Computed values

Task: estimate the r2SCAN result for B7P2As3Sb2 in R3m (under biaxial strain of +1.2% in the (11-20) plane) (remark: without LO-TO splitting).
Answer: highest zone-center phonon 754 cm⁻¹

Task: estimate the PET-OMat-S (machine-learned potential) result for K3InBr4 in I4/mmm (remark: without LO-TO splitting).
Answer: highest zone-center phonon 109 cm⁻¹

Task: estimate the HSE06 result for Hg2Zn3CdSe6 in P1.
Answer: theoretical band gap 1.2 eV

Q: What does r²SCAN+SOC give for Lu2N in R-3m?
A: The volume is 18 Å³ per atom.

Task: estimate the MACE-MPA-0 (machine-learned potential) result for MgRh2NiC in P4/mmm.
Answer: bulk modulus 170 GPa

Task: estimate the LDA result for niobium monophosphide (NbP) in I41md.
Answer: volume 15 Å³ per atom

Q: What does PBEsol give for Na2Pb2S3 in C2/m?
A: The lowest optical phonon at the zone centre (negative if imaginary) is 44.99 cm⁻¹.

Task: estimate the AM05+SOC result for TaNbCrRu in P4mm.
Answer: theoretical band gap 0.0 eV

Task: estimate the r2SCAN result for Al3As2Sb in P3m1 (+2% equibiaxial strain in (0001), other strain components zero).
Answer: mean distance to the nearest neighbour 2.515 Å, shortest distance from Sb to its first shell of neighbours 2.629 Å and longest distance from Sb to its first shell of neighbours 2.683 Å

Task: estimate the r²SCAN+D3(BJ) result for SnTi2Te6 in P-31m.
Answer: density of states within about 0.2 eV of the Fermi level 0.541 states/eV per atom

Task: estimate the vdW-DF-C09 result for ordered Al0.5Ga0.5N in R3m (under biaxial strain of +0.8% in the (0001) plane).
Answer: energy relative to the unstrained cell 1.924 meV/atom and mean in-plane stress, positive in tension 3.375 GPa

Task: estimate the HSE06 result for chalcopyrite BeSnAs2.
Answer: theoretical band gap 1.4 eV

Q: What does PBEsol+D3 give for zincblende zinc monosulfide in F-43m (under biaxial strain of +0.5% in the (111) plane)?
A: The theoretical smallest direct gap is 2.139 eV.
In experiments on unstrained ZnS (sphalerite, F-43m), the band gap is 3.54 eV (298 K).

Q: What does HISS+SOC give for BaHOI in P63mc?
A: The theoretical smallest direct gap is 4.993 eV.

Q: What does MACE-MPA-0 (machine-learned potential) give for Ba2LaFeO6 in Fm-3m (remark: not the ground state; without LO-TO splitting)?
A: The highest zone-center phonon is 556 cm⁻¹.

Task: estimate the Stillinger-Weber (force field) result for CdZn5S4Te2 in P3m1.
Answer: shear modulus (Hill average) 36.36 GPa, Young's modulus (Hill average) 96.83 GPa, elastic constant C11 171.2 GPa, elastic constant C12 82.25 GPa, elastic constant C13 62.58 GPa and elastic constant C33 123.6 GPa

Q: What does HSE06+D3(BJ) give for Hf3S3SeTe2 in P31m?
A: The formation energy is -1.5 eV per atom.

Task: estimate the PBEsol result for CaLaCoCu in Amm2.
Answer: lowest optical phonon at the zone centre (negative if imaginary) 72.01 cm⁻¹

Task: estimate the HSE06 result for HfTiGe4 in Amm2 (+1.2% biaxial strain in the (001) plane).
Answer: theoretical band gap 0.0 eV

Task: estimate the r²SCAN+rVV10 result for ordered WSe1.5Te0.5 in P3m1 (under biaxial strain of -3% in the (0001) plane) (remark: without LO-TO splitting).
Answer: highest zone-center phonon 312 cm⁻¹

Q: What does AM05 give for SrCuZn2In in Imm2?
A: The theoretical band gap is 0.0 eV.

Q: What does PET-OMAD-S (machine-learned potential) give for NbO in Pm-3m (at 7.5 GPa)?
A: The volume is 12 Å³ per atom.
In experiments on NbO (Pm-3m) at ambient pressure, the volume is 12.44 Å³/atom (diffraction).

Task: estimate the PET-OMAD-S (machine-learned potential) result for Sr2CdO3 in P-3m1 (remark: without LO-TO splitting).
Answer: highest zone-center phonon 443 cm⁻¹

Q: What does HSE06 give for SrZn2Pd3 in P6/mmm?
A: The elastic constant C33 is 184.8 GPa, the elastic constant C44 is 42.09 GPa, the highest zone-centre vibration of the computed cell is 236.5 cm⁻¹, the Poisson's ratio (Hill average) is 0.290, the longitudinal speed of sound in a polycrystal is 4.367 km/s and the transverse speed of sound in a polycrystal is 2.377 km/s.

Task: estimate the PBEsol result for Pd2B in Pnnm (under uniaxial strain of +1% in the [001] direction).
Answer: density of states within about 0.2 eV of the Fermi level 0.271 states/eV per atom, energy relative to the unstrained cell 0.606 meV/atom and uniaxial stress, positive in tension 1.553 GPa

Task: estimate the PET-OMAD-S+D3(BJ) (machine-learned potential) result for InAl3Ga2N6 in Cm (under biaxial strain of +3% in the (001) plane).
Answer: volume 12 Å³ per atom

Task: estimate the r2SCAN result for KIrS2 in P-3m1.
Answer: lattice constant a 3.684 Å, lattice constant c 6.922 Å, density 6.031 g/cm³ and mean distance to the nearest neighbour 2.597 Å

Q: What does PBEsol give for InGa2PBi2 in I-4m2?
A: The bulk modulus is 48 GPa.

Task: estimate the r2SCAN result for BaHfBi2 in R-3m (under biaxial strain of +1% in the (0001) plane) (remark: without LO-TO splitting).
Answer: highest zone-center phonon 122 cm⁻¹

Task: estimate the PBEsol result for CdSn4Se5 in I4/m.
Answer: formation energy -0.4 eV per atom

Q: What does rSCAN give for VRh in Pm-3m?
A: The formation energy is -0.3 eV per atom.

Task: estimate the r2SCAN result for MgLaCu2 in Fm-3m (+1.2% biaxial strain in the (111) plane).
Answer: lattice constant a 6.890 Å, density 5.900 g/cm³, mean distance to the nearest neighbour 2.838 Å, shortest distance from Mg to its first shell of neighbours 2.796 Å, longest distance from Mg to its first shell of neighbours 3.047 Å and strain normal to the (111) plane -1.821 %